Simulation summary

hexagonal antiperovskite Ba3SbN; HSE06; theoretical band gap: 1.5 eV
PtThP in I41md; PBEsol; theoretical band gap: 0.0 eV
MnLi4OF4 in P4/nmm; r²SCAN+U; theoretical band gap: 2.8 eV
Be2HgS3 in Cmc21; HSE06; theoretical band gap: 3.4 eV
rubidium germanium chloride in P21/m; HSE06; theoretical band gap: 4.7 eV [observed: optical gap = 3.9 eV (powder, UV-visible absorption edge)]
PtSrS in Cmc21; HSE06; theoretical band gap: 1.8 eV
SnPtNb in F-43m; PBE; theoretical band gap: 0.0 eV
thallium(I) arsenate in P63; G0W0 with spin-orbit coupling; theoretical band gap: 4.1 eV
SnBrF in Pnma; an optimally tuned hybrid with spin-orbit coupling; theoretical band gap: 4.6 eV
hafnium molybdate in I-4m2; HSE06; theoretical band gap: 3.9 eV
SbB5As4O20 in I-4, start: r²SCAN; GW (G0W0@r²SCAN); theoretical band gap: 7.2 eV
β-lithium metatitanate in C2/c; HSE06; theoretical band gap: 4.8 eV
Ti2Cr2CN3 in I4/mmm; r2SCAN; theoretical band gap: 0.0 eV
TlTbLi2 in Fm-3m; HSE06 (remark: 4f levels left out); theoretical band gap: 0.0 eV
Hg5BaTe in P4/nmm; r²SCAN+rVV10; theoretical band gap: 0.0 eV
PbSnI4 in P21/m; HSE06+D3; theoretical band gap: 1.9 eV
OsLuB2 in Pnma; r2SCAN; theoretical band gap: 0.0 eV [observed: band gap = 0 eV (B2LuRu type, a metal, no gap)]
K4H3(OH) in Amm2; HSE06; theoretical band gap: 4.3 eV
Ti3Mg2B2O4 in P-6m2; HSE06; theoretical band gap: 0.0 eV
Tl2HgSnSe4 in I-42m; r²SCAN+rVV10; theoretical band gap: 0.8 eV [observed: band gap = 1.26 eV]
benitoite-type barium zirconium silicate; HSE06; theoretical band gap: 6.6 eV
MoGaO4 in C2/m; r²SCAN+rVV10; theoretical band gap: 0.9 eV
Ca3TeBr4 in P-3m1; HSE06; theoretical band gap: 3.4 eV
TlNiO3 in P21/c; r²SCAN+U; theoretical band gap: 0.3 eV